DFT results

compound; space group; case; measured; theory; remark; result
MoIr; P-3m1; -; MoIr (Pmma): volume = 14.64 Å³/atom (diffraction); DFT (r2SCAN); -; atomic volume 15.1 Å^3/atom
HfZr3Se8; P-3m1; +1.6% biaxial strain in the (0001) plane; -; optB88-vdW; -; lowest ω_opt(Γ) (< 0 if imaginary) 53.89 cm^-1
CsRbGa6; Cm; -; -; SevenNet-l3i5 (machine-learned potential); -; lowest ω_opt(Γ) (< 0 if imaginary) 26.69 cm^-1
InAl3N4; Cm; -; -; PET-OMAD-S (machine-learned potential); -; atomic volume 11.6 Å^3/atom
LiCaAlP2; Pmmm; -; -; PET-MAD-S 1.6 (machine-learned potential); without LO-TO splitting; highest Γ-point phonon frequency 411 cm^-1
HfZrN2; P-6m2; -; -; DFT (PBE); -; lowest ω_opt(Γ) (< 0 if imaginary) 149.0 cm^-1
Y3TiO6; P-62m; +2% equibiaxial strain in (0001); -; DFT (r2SCAN); -; "mean density of states in a window of roughly ±0.2 eV centred on EF 0.375 states/eV per atom; spin polarisation of the electronic states near the Fermi level 76.30 %; maximum site-projected spin moment 0.655 Bohr magnetons; mean in-plane stress (negative in compression) 2.999 GPa"
Na2NiTiO4; P2/m; -0.75% equibiaxial strain in (100); -; DFT (PBE); -; atomic volume 10.6 Å^3/atom
TaReS3Se; P3m1; -; -; PBE+D3(BJ); -; "mean density of states in a window of roughly ±0.4 eV centred on EF 0.631 states/eV per atom; spin polarisation of the electronic states near the Fermi level 4.80 %; maximum site-projected spin moment 0.358 Bohr magnetons"
LiO4I; I4_1/a; -; LiO4I (P21/c): volume = 14.40 Å³/atom (diffraction); DFT (PBE); -; atomic volume 14.9 Å^3/atom
Cu2AlGaO4; P-3m1; -; -; DFT (r2SCAN); -; atomic volume 10.4 Å^3/atom
Cu4PbP10; R3m; -; -; HSEsol; -; calculated energy band gap 0.93 eV
baddeleyite titanium dioxide; -; -; volume = 8.68 Å³/atom (diffraction); SevenNet-0 (machine-learned potential); -; atomic volume 9.9 Å^3/atom
Cr2I2ClBr3; -; sheet, +1% biaxial strain in its plane; -; SCAN; doubtful; ionization potential (IP) 6.84 eV
GeSi4C5; P3m1; -; -; DFT (PBE); -; calculated energy band gap 1.82 eV
Pb2TiSnO6; P4/mmm; -; -; MACE-MPA-0+D3(BJ) (machine-learned potential); -; atomic volume 13.0 Å^3/atom
barium titanate; Amm2; +1% equibiaxial strain in (001); unstrained BaTiO3 (Amm2): highest zone-centre phonon = 532 cm⁻¹ (Raman scattering); DFT (PBE); without LO-TO splitting; highest Γ-point phonon frequency 546 cm^-1
PbGePBr; Pmn2_1; -2% equibiaxial strain in (010); -; DFT-LDA; -; "total energy per atom referenced to zero strain 5.590 meV per atom; mean in-plane stress (negative in compression) -1.920 GPa"
LiCuS2; Pnnm; -; -; MACE-MPA-0 (machine-learned potential); -; atomic volume 17.0 Å^3/atom
ZrSeTe; P3m1; -; -; PBE+D3(BJ); -; "mean density of states in a window of roughly ±0.2 eV centred on EF 0.259 states/eV per atom; average Fermi velocity 4.218 10⁵ m/s; ħω_p (directional average) 2.252 eV; Drude ħω_p (ab-plane component) 2.679 eV; Drude plasma energy ħω_p along the c axis 0.930 eV; product of resistivity and electron mean free path, averaged over directions 48.01 10⁻¹⁶ Ω m²"
KLiMn3O6; C2; at a pressure of 12 GPa; -; DFT (PBEsol); -; "lattice parameter a 5.206 Å; length of lattice vector b 8.259 Å; c lattice constant 5.491 Å; mass density 4.489 g/cm^3; avg. NN distance rNN 1.923 Å"
brannerite-type zinc metavanadate; -; at a pressure of 6 GPa; ZnV2O6 (C2) at ambient pressure: volume = 11.07 Å³/atom (diffraction); DFT (r2SCAN); -; atomic volume 10.4 Å^3/atom
zirconium ditelluride; P-3m1; +1.5% biaxial strain parallel to (0001), zero out-of-plane strain; -; DFT-LDA; -; "mean density of states in a window of roughly ±0.2 eV centred on EF 0.323 states/eV per atom; average Fermi velocity 5.153 10⁵ m/s; total energy per atom referenced to zero strain 3.694 meV per atom; mean in-plane stress (negative in compression) 1.444 GPa"
titanium orthosilicate; P2; uniaxial strain ∥ [010]: +0.8%; -; SevenNet-l3i5+D3(BJ) (machine-learned potential); -; "total energy per atom referenced to zero strain 0.117 meV per atom; σ (uniaxial, tension positive) 0.287 GPa"